Computed values

NbAl intermetallic [P-6m2] by PBEsol (remark: without LO-TO splitting) -> highest-frequency Γ mode without LO–TO splitting 341 cm-1
body-centered cubic arsenic by PBEsol -> theoretical band gap 0.00 eV; vs measured: As (amorphous): band gap 1.18 eV (300 K)
Ba3ZrSn2O9 [P-3m1] by PBEsol -> theoretical band gap 2.71 eV
tantalum diselenide (TaSe2) [P63/mmc] by optB88-vdW -> incompressibility 45 GPa; vs measured: TaSe2 (phase not stated): bulk modulus 44 GPa
platinum ditelluride (PtTe2) [P-3m1], same cell size and shape as VTe2 by PBE+D3(BJ) -> near-Fermi-level density of states (DOS, window half-width ≈ 0.2 eV) 0.670 states/eV per atom, ħω_p (directional average) 5.693 eV, intraband plasma energy for polarisation parallel to the basal plane 5.692 eV, Drude plasma energy ħω_p along the c axis 5.695 eV, (ρλ)_avg over directions 10.26 10⁻¹⁶ Ω m², ρλ figure of merit for basal-plane transport 10.23 10⁻¹⁶ Ω m²; vs measured: PtTe2 (P-3m1): plasma energy 3.43 eV (in the basal plane, at 10 K, from infrared reflectivity, on a single crystal); unstrained PtTe2 (P-3m1): plasma energy 3.43 eV (in the basal plane, 10 K, Drude-Lorentz fit to infrared conductivity)
Y3Sc2Al2N7 (yttrium scandium aluminum nitride) [R3m], biaxial ε∥ = -0.5%, (0001) plane by PBE -> energy relative to the unstrained structure 0.822 meV atom⁻¹, average in-plane normal stress (+ tensile, − compressive) -2.090 GPa
B2AsSb [P-4m2], biaxial ε∥ = -2%, (001) plane by r²SCAN -> mean atomic volume 15.4 Å³/atom
Mn2Ni4InSb (manganese nickel indium antimonide) [R-3m], biaxial ε∥ = -0.5%, (0001) plane by PBE -> mean atomic volume 13.9 Å³/atom